First-principles data

With GGA-PBE, we obtain for Co3NiSb2As6 (P2/m) a net magnetic moment μ of 0.00 μB per atom. Calculations on pentatitanium trisilicide (Ti₅Si₃) (P6₃/mcm) with LAK yield a theoretical electronic band gap of 0.00 eV. In experiments on it, the band gap is 0 eV (metallic, no gap). Calculations on WTiV₂S₈ (C2/m) with GGA-PBE yield a ΔH_f of -0.75 eV per atom. With GGA-PBEsol, we obtain for TaNbO₄ (I4₁md) a lattice constant a of 6.973 Å, a lattice parameter c of 5.760 Å, a D_calc of 8.012 g/cm³ and a ⟨d_NN⟩ of 2.010 Å. With GFN1-xTB (tight binding), we obtain for In₅P₄Sb (R3m) ((0001) in-plane biaxial strain of -3%) an atomic volume of 26.9 Å³/atom. Calculations on Cs6CoZnCl10 (I-42m) (-2.4% uniaxial strain along [110]) with TPSS yield a largest local magnetic moment (spin contribution) of 2.398 Bohr magnetons. With GGA-PBEsol, we obtain for GaAl₂As₃ (Cc) a theoretical electronic band gap of 1.34 eV. Calculations on TiMoN₂ (P3m1) with SevenNet-l3i5 (machine-learned potential) yield an elastic constant C44 of 73.80 GPa, an isotropic Poisson ratio (VRH) of 0.313, a speed of sound (longitudinal, polycrystalline) of 7.586 km/s, a v_t (polycrystal) of 3.959 km/s and a θ_D from elastic constants of 610.9 K. Calculations on In2PAs (R3m) (-2.4% biaxial strain in the (0001) plane) with GFN1-xTB (tight binding) yield an atomic volume of 26.5 Å³/atom. Calculations on InGa4AlN6 (Cm) (+1% uniaxial strain along [100]) with LDA yield a strain-induced change in total energy of 0.892 meV per atom and a uniaxial stress (tension positive) of 2.624 GPa. Calculations on an atomically thin sheet of SbVC₂ (ε_biax = +1.2% in plane) with HSE (remark: doubtful) yield a valence band maximum below the vacuum level of 6.18 eV. Calculations on Co3Ni2Si10 (I4/mmm) (-2.4% biaxial strain in the (110) plane, other dimensions held) with r²SCAN yield an electronic DOS in a window of about ±0.4 eV centered on the Fermi energy of 0.189 states/eV per atom. With GGA-PBE, we obtain for FeIr2Ni4Ge (P4/mmm) (-1.5% biaxial strain in the (100) plane) an electronic DOS in a window of about ±0.2 eV centered on the Fermi energy of 0.829 states/eV per atom, a spin polarisation of the electronic states near the Fermi level of -17.98 %, a largest local magnetic moment (spin contribution) of 2.837 Bohr magnetons, a strain-induced change in total energy of 7.345 meV per atom and a mean in-plane stress (negative in compression) of -6.340 GPa. With r²SCAN, we obtain for W3Mo2 (C2/m) (+1.6% biaxial strain in the (001) plane) an electronic DOS in a window of about ±0.2 eV centered on the Fermi energy of 0.471 states/eV per atom, a strain-induced change in total energy of 13.03 meV per atom and a mean in-plane stress (negative in compression) of 8.256 GPa. Calculations on Zr₅CuPb₃ (P6₃/mcm) (under an applied pressure of 0.5 GPa) with GGA-PBE yield a relative change in volume ΔV/V_0 of -0.482 %. Calculations on niobium phosphide (NbP) (I4₁md) with r²SCAN yield a K_0 of 194 GPa. In the lab, it shows a bulk modulus of 207 GPa (synchrotron XRD in a diamond anvil cell). With PET-OMat-S (machine-learned potential), we obtain for tetragonal lanthanum vanadate (I4₁/amd) ((100) in-plane biaxial strain of +1%) an atomic volume of 15.8 Å³/atom. Experiment gives unstrained LaVO4 (P21/c) a volume of 13.91 Å³/atom (diffraction). Calculations on Ge₈Si₇C (Cm) (under an applied pressure of 6 GPa) with GFN1-xTB (tight binding) yield a theoretical electronic band gap of 0.00 eV. With PET-MAD-S 1.6 (machine-learned potential), we obtain for LiTlIn2C2 (P-6m2) a lowest optical-branch frequency at the BZ center (negative for an imaginary mode) of 23.49 cm⁻¹. With GGA-PBE, we obtain for Cs₂MnS₂ (Ibam) (+1% uniaxial deformation along [001]) an atomic volume of 34.1 Å³/atom. Measurements on unstrained Cs2MnS2 (Ibam) find a volume of 33.54 Å³/atom (diffraction). Calculations on Pb₂SnS₃ (P-3m1) with GGA-PBEsol yield a theoretical electronic band gap of 0.00 eV. With RPBE, we obtain for KFe2Se2 (I4/mmm) (at 1.5 GPa) (remark: doubtful) an electronic DOS in a window of about ±0.2 eV centered on the Fermi energy of 0.572 states/eV per atom. With GGA-PBE, we obtain for zinc-blende cadmium selenide a G_H of 14.98 GPa, a Hill Young's modulus E_H of 40.44 GPa, an elastic constant C11 of 56.43 GPa, an elastic constant C12 of 39.03 GPa and an elastic constant C44 of 21.56 GPa. Measurements on CdSe (F-43m) find a Young's modulus of 53 GPa (film, on GaSb (211)B substrate, nanoindentation). Measurements on CdSe (P63mc) find a shear modulus of 15.3 GPa. Calculations on Ni3In2Bi2 (C2/m) (+1.2% biaxial strain in the (010) plane) with GGA-PBE yield an electronic DOS in a window of about ±0.2 eV centered on the Fermi energy of 0.486 states/eV per atom. With PET-OMAD-S (machine-learned potential), we obtain for FeSi-type ruthenium monosilicide a G_H of 90.73 GPa, a Hill Young's modulus E_H of 237.0 GPa, an elastic constant C11 of 284.9 GPa, an elastic constant C12 of 162.7 GPa, an elastic constant C44 of 118.3 GPa and an isotropic Poisson ratio (VRH) of 0.306. With PW91, we obtain for Ge₂BiSb₃Te₈ (Pm) (remark: doubtful: it includes the strain energy of another functional's geometry) a ΔH_f of -0.12 eV per atom. Calculations on Li7TaO6 (R3) with HSEsol yield a theoretical electronic band gap of 5.95 eV. Calculations on a sheet of InSe (+2% biaxial strain in its plane) with GGA-PBE (remark: without LO-TO splitting) yield a highest-frequency Γ mode without LO–TO splitting of 208 cm⁻¹. Calculations on InGaPAs (R3m) ((0001) in-plane biaxial strain of -0.5%) with GGA-PBE yield a lattice constant a of 4.120 Å, a lattice parameter c of 20.33 Å, a D_calc of 4.841 g/cm³, a ⟨d_NN⟩ of 2.456 Å, a smallest first-neighbour distance of gallium of 2.381 Å and a maximum distance from Ga to its first-shell neighbors of 2.514 Å. With PW91, we obtain for WTi2VO8 (Pmmm) (-0.5% uniaxial strain along [100]) a net magnetic moment μ of 0.17 μB per atom. With GGA-PBEsol, we obtain for tetragonal barium titanate a lattice constant a of 3.959 Å, a lattice parameter c of 4.037 Å, a D_calc of 6.119 g/cm³ and a ⟨d_NN⟩ of 2.089 Å. Measurements on it find a = 3.998, c = 4.035 Å (295 K, powder XRD) and a density of 6.02 g/cm³ (perovskite). With PW91, we obtain for ZrCd₂ (Fd-3m) an electronic DOS in a window of about ±0.2 eV centered on the Fermi energy of 1.350 states/eV per atom.